formula, space group, case, functional, calculated band gap E_g [eV], lab value
scandium gallium aluminum nitride (Sc3Ga2Al3N8), No. 156, -, r2SCAN meta-GGA, 3.2, -
potassium mercury bromide (KHgBr3), No. 161, -, HSE06 hybrid DFT, 1.1, -
molybdenum rhenium sulfide (MoReS4), No. 8, uniaxial strain ε = -2.4% along [010], DFT (PBEsol), 0.0, -
YInN2, P-3m1, on the lattice of YScN2, HSE06 hybrid DFT, 1.7, -
zinc thiogallate, No. 39, -, PBE0, 3.9, -
CdZnS2, P-4m2, "+2.25% biaxial strain in the (001) plane, other dimensions held", HSE06@PBE, 2.4, -
BaSrZr2O6, Amm2, +1.5% shear strain between [010] and [001], DFT (PBE), 3.4, -
Ga2BAs3, No. 44, -1% biaxial strain parallel to (010), HSE06@PBE, 1.1, -
ScMgS2I, No. 119, +0.75% biaxial strain parallel to (001), PBE0, 3.8, -
Ta3SbO10, P4mm, -, DFT-LDA, 1.4, -
lanthanum titanium iron oxide (La2TiFeO6), No. 123, -, PBE+U, 0.0, -
SnGe7Si4, No. 156, -, HSE06 hybrid DFT, 0.2, -
Zn3CdS2Se2, No. 35, -, DFT (PBEsol), 1.2, -
SnCs2BrI5, No. 107, -, DFT (PBEsol), 0.0, "SnCs2BrI5 (alloy, Fm-3m): band gap 1.38 eV (film, optical absorption edge)"
zinc-blende aluminum nitride, -, -, GW (G0W0@PBE), 4.6, band gap 5.34 eV (zincblende)
NdBC, No. 107, -, r2SCAN meta-GGA, 0.0, -
cadmium mercury chloride (Cd2HgCl6), No. 71, -, HSE06@PBE, 3.1, -
Cd3ZnSe2Te2, P3m1, "-4.5% uniaxial strain along [0001], other dimensions held", HSE06@PBE, 0.9, -
intermetallic Ti3Mo3Co7, No. 160, -, DFT (PBE), 0.0, -
silver cadmium vanadium oxide (AgCdVO4), No. 62, uniaxial strain ε = -3.6% along [001], HSE06 hybrid DFT, 3.4, -
cubic perovskite NbSrO3, -, +1.2% biaxial strain parallel to (001), DFT (PBE), 0.0, -
ruthenium nitride, No. 189, -, DFT (PBE), 0.0, -
zirconium tungsten carbide (ZrWC2), No. 187, +1.2% biaxial strain parallel to (0001), DFT-LDA, 0.0, -
cadmium chloride, -, "2D sheet, uniaxial ΔL/L_0 = +1% along the in-plane direction orthogonal to a shortest lattice vector", DFT (PBE), 3.9, -
BiSbTe3, No. 160, -, HSEsol, 0.3, -
barium hafnium zirconium oxide (Ba3HfZr2O9), No. 65, -, DFT (PBE), 3.4, -
scandium indium nitride (Sc3In2N5), No. 166, -, r2SCAN meta-GGA, 1.6, -
hafnium silicate, No. 109, -, DFT (PBEsol), 3.3, HfSiO4 (amorphous): band gap 6.0 eV
Sr2TiSnO6, I4/m, at 6 GPa, HSE06 hybrid DFT, 4.8, -
intermetallic Au2AgIn2, No. 156, under 6 GPa pressure, PBEsol+D3(BJ), 0.0, -
osmium trioxide, No. 221, -, r2SCAN meta-GGA, 0.0, -
Ge2STe, No. 8, uniaxial strain ε = +1.2% along [100], HSE06 hybrid DFT, 0.8, -